Formula & Space group & System & measured & Theory & Result \\
\hline
Ti3Re8Al & P3m1 & - & - & DFT-r2SCAN & a-axis length 5.148 Å; c-axis length 8.375 Å; calculated density 14.34 g/cc; average nearest-neighbor distance 2.661 Å; shortest Al–neighbor distance in the first coordination shell 2.990 Å; longest Al–X distance (X = first-shell neighbor) 3.147 Å \\
CeSF & P4/nmm & (001) plane strained biaxially by +1.5% & unstrained CeSF (PbFCl type, P4/nmm): a = 4.01 Å (X-ray powder diffraction); unstrained CeSF (tetragonal PbFCl type, P4/nmm): density 5.67 g/cm³ (X-ray density) & DFT-PBEsol & a-axis length 3.939 Å; c-axis length 6.805 Å; calculated density 6.013 g/cc; average nearest-neighbor distance 2.632 Å; shortest S–neighbor distance in the first coordination shell 2.823 Å; longest S–X distance (X = first-shell neighbor) 3.452 Å \\
Sr2AlNbO6 & Fm-3m & - & a = 7.786 Å (experimental cell edge) & DFT-HSE06 & a-axis length 7.770 Å; calculated density 5.538 g/cc; average nearest-neighbor distance 2.086 Å; shortest Sr–neighbor distance in the first coordination shell 2.747 Å; longest Sr–X distance (X = first-shell neighbor) 2.747 Å \\
ordered Zr0.5Ti0.5Pt5 & C2/m & - & - & DFT-r2SCAN & a-axis length 7.858 Å; unit-cell parameter b 8.020 Å; c-axis length 6.266 Å; calculated density 18.50 g/cc; average nearest-neighbor distance 2.738 Å; β (conventional cell) 108.2 degrees \\
C4H2N4S4 & C2/c & 6 GPa & C4H2N4S4 (C2/c): a = 9.706, b = 4.898, c = 18.008 Å (single crystal, 291 K, single-crystal X-ray diffraction, on the paper's own axes) & HSE06+D3 & a-axis length 8.873 Å; unit-cell parameter b 4.476 Å; c-axis length 16.62 Å; calculated density 2.397 g/cc; average nearest-neighbor distance 1.355 Å; shortest H–neighbor distance in the first coordination shell 1.080 Å \\
Ag4Zn2SnSiO8 & P1 & (100) plane strained biaxially by -2.4% & - & DFT-HSE06 & a-axis length 5.727 Å; unit-cell parameter b 5.543 Å; c-axis length 7.006 Å; calculated density 6.250 g/cc; average nearest-neighbor distance 1.946 Å; shortest Sn–neighbor distance in the first coordination shell 1.943 Å \\
NiPtCuAl3 & Pmm2 & 7.5 GPa & - & DFT-r2SCAN & a-axis length 4.112 Å; unit-cell parameter b 4.108 Å; c-axis length 5.367 Å; calculated density 7.295 g/cc; average nearest-neighbor distance 2.417 Å; shortest Al–neighbor distance in the first coordination shell 2.428 Å \\
Au3Ag4Cu2In3 & P3m1 & - & - & DFT-r2SCAN & a-axis length 3.037 Å; c-axis length 26.88 Å; calculated density 11.56 g/cc; average nearest-neighbor distance 2.806 Å \\
Ru4CoNi3 & Imm2 & - & - & DFT-PBEsol & a-axis length 2.616 Å; unit-cell parameter b 16.21 Å; c-axis length 4.528 Å; calculated density 11.06 g/cc; average nearest-neighbor distance 2.516 Å; shortest Ru–neighbor distance in the first coordination shell 2.506 Å \\
NbPt4SSe9 & P3m1 & - & - & r2SCAN+rVV10 & a-axis length 3.673 Å; c-axis length 27.85 Å; calculated density 8.248 g/cc; average nearest-neighbor distance 2.517 Å \\
guanajuatite (Bi2Se3) & - & under uniaxial strain of +0.75% in the [010] direction & Bi2Se3 (Pnma): a = 11.83, b = 4.09, c = 11.62 Å (diffraction, on the paper's own axes); unstrained Bi2Se3 (R-3m): density 7.51 g/cm³ (298 K) & DFT-r2SCAN & a-axis length 12.31 Å; unit-cell parameter b 4.167 Å; c-axis length 11.60 Å; calculated density 7.308 g/cc; average nearest-neighbor distance 2.771 Å; shortest Se–neighbor distance in the first coordination shell 2.713 Å \\
Sc4Pd5In & P4/mmm & - & - & DFT-r2SCAN & a-axis length 3.282 Å; c-axis length 16.53 Å; calculated density 7.711 g/cc; average nearest-neighbor distance 2.836 Å \\